DFT results

## lithium calcium phosphide LiCaP (P6̄2m), (101̄0) slab, film 6.0 angstroms in thickness
HSE06@PBE results
electron affinity: 2.14 eV

## hcp silver(0001) slab (P6₃/mmc), film 7.1 angstroms in thickness
PBEsol results
density of states within about 0.2 eV of the Fermi level: 0.299 states/eV per atom

## CoNiGeSi (P2₁/m)
PBEsol results
shortest distance between two atoms: 2.270 Å

## cesium hexafluorobromate (CsBrF₆) (R3̄), (112̄0) slab, film 11.9 angstroms in thickness
PBE+D3 results
theoretical smallest direct gap: 3.891 eV

## HfNbO4 (I41/a), (001) surface, 10.4 Å film
r²SCAN results
theoretical band gap: 0.00 eV

## Ge₂SSe (Pmc2₁)
PET-OMat-S (machine-learned potential) results
remark: doubtful: it includes the strain energy of another functional's geometry
formation energy: -0.23 eV per atom

## Ga2PAs (P3m1)
PBEsol results
theoretical band gap: 0.83 eV
expt.: Ga2PAs (alloy, F-43m): band gap 2.0 eV (300 K)

## FeGeSi(010) slab (Ima2), film 5.7 angstroms in thickness
PBEsol results
density of states within about 0.2 eV of the Fermi level: 0.587 states/eV per atom
spin polarisation near the Fermi level: -2.18 %
largest spin moment on one atom: 1.066 μB

## zinc selenide (ZnSe)
TPSS results
theoretical smallest direct gap: 1.498 eV
expt.: band gap 2.67 eV (zincblende)

## yttrium manganese silicide YMnSi (P4/nmm), (100) slab, film 5.8 angstroms in thickness
PBEsol results
mean distance to the nearest neighbour: 2.524 Å
distance between the film's outermost nuclei: 3.981 Å
shortest distance between two atoms: 2.352 Å

## WSTe (R3m)
HSE06@PBE results
theoretical smallest direct gap: 1.944 eV

## SiS2-type beryllium bromide
HSE06@PBE results
theoretical widest gap near the Fermi level: 6.536 eV
theoretical gap between filled and empty levels: 6.536 eV

## copper sulfate (CuSO₄) (Cmcm)
PBE results
largest spin moment on one atom: 0.803 μB
expt.: CuSO4 (Pnma): ordered moment 0.83 μB (for Cu, 4.2 K)

## W₂Mo₂S₅Se₃ (Cm), atomically thin sheet, 1 layer thick
HSE06@PBE results
theoretical band gap: 2.17 eV

## SiGe(010) slab (Cm), hydrogen-terminated film, 3.9 Å thick
PBE0@PBE results
ionization energy: 5.78 eV

## HfSSe, neutral V_Hf in a sheet, supercell of 36 atoms
PBEsol results
electron affinity: 6.16 eV

## zincblende aluminum phosphide(110) slab (F4̄3m), film 11.6 angstroms in thickness
PBE results
ionization energy: 5.73 eV

## TlInBi2 (Pmma), Mg substituting for In, 12.5% Mg
r²SCAN results
remark: doubtful: the cells may differ in a second way, such as a distortion that only some of them made, so their differences needn't come from the stated change
density of states within about 0.4 eV of the Fermi level: 0.418 states/eV per atom

## Ti₂ZrCN₂(112̄0) slab (P3m1), film 4.6 angstroms in thickness
PBEsol results
surface energy: 3.20 J/m²

## 1T-tin disulfide, atomically thin sheet, 1 layer thick
r²SCAN+D3(BJ) results
hole mass (harmonic mean over directions): 0.461 m_e

## In2SeS (R3m), sheet, 1 layer
SevenNet-0+D3(BJ) (machine-learned potential) results
cleavage energy: 0.28 J/m²

## GaAl2As3 (P3m1)
HSE06@PBE results
theoretical smallest direct gap: 1.913 eV

## Ti-Ag-Cu compound Ti₂AgCu (P4mm), (110) slab, film 6.7 angstroms in thickness
PBE results
work function: 4.24 eV

## Ga2AlN3 (P3m1), C substituting for N (next to 4 Ga), under +4.5% of biaxial strain in the (0001) plane ({111} on the underlying cubic axes), 1 in 12
PBE results
remark: doubtful: it includes the strain energy of another functional's geometry
substitution energy: 3.25 eV